Compound & Symmetry & System & Functional & Remark & Result & lab value \\
\hline
monoclinic calcium tantalum niobium nitride Ca$_2$TaNbN$_4$ & P2/m & - & DFT-r2SCAN & - & magnetic moment per atom 0.00 μ_B/atom & - \\
tetragonal ordered Hg$_{0.2}$Cd$_{0.8}$O & I4/m & - & r²SCAN, from the Fermi surface & - & direction-averaged plasma frequency 1.08 eV & - \\
triclinic Hf$_4$Cr$_3$Na$_2$Si$_3$O$_{24}$ & P-1 & - & DFT-HSE06 & - & theoretical smallest direct band-gap energy E$_g$,dir 1.17 eV & - \\
tetragonal Zn$_2$GeSiAs$_4$ & I-4 & (100) surface & DFT-r2SCAN & - & γ$_{surf}$ 0.84 J/m^2 & - \\
orthorhombic thallium copper scandium sulfide TlCu$_3$Sc$_2$S$_5$ & Cmcm & temperature: 300 & Boltzmann equation in PET-MAD, on a structure that the potential relaxed and DFT didn't & - & coherence fraction κ$_C$/κ$_L$ at 300 K (MLIP, BTE) 21.86 %; relative contribution of four-phonon processes to the scattering of heat-carrying modes at 300 K, from the Boltzmann transport equation with a machine-learned potential 10.1 %; mean free path above which phonons carry half of the heat at 300 K (Boltzmann transport, machine-learned potential) 14.1 nm; BTE-calculated a-axis lattice thermal conductivity κ$_L$ at T = 300 K using a machine learning potential (MLP) 1.61 W/m·K; κ$_L$ along b at 300 K (BTE, MLIP) 0.72 W/m·K; lattice thermal conductivity κ$_L$ in the c direction at 300 K from the phonon BTE with a machine learning interatomic potential 1.17 W/m·K & - \\
KZnGa3P4 & P3m1 & - & DFT-r2SCAN & - & volume per atom 21.4 Å3/atom & - \\
HfSiO4 & I41/amd & - & DFT-r2SCAN & - & frequency of the highest optical mode at q = 0 neglecting LO–TO splitting 1026 cm⁻¹; intensity of the strongest IR band in the 770–1250 cm⁻¹ region relative to the total IR intensity at all frequencies 43 %; integrated molar absorption coefficient of the strongest IR line from 770 to 1250 cm⁻¹ 2408 km/mol per formula unit; summed intensity of all IR-active modes within 770–1250 cm⁻¹ per unit volume 52.83 km/mol per Å³; frequency of the strongest IR mode between 770 and 1250 cm⁻¹ 877 cm⁻¹ & highest zone-centre phonon 1018 cm⁻¹ (Raman spectroscopy) \\
tetragonal gallium selenide & I4/mcm & - & r²SCAN with independent particles and HSE06's gap, where absorption reaches 1 per μm & 1.45 eV above the gap & optical absorption edge taken at α = 1 μm⁻¹ 1.95 eV & - \\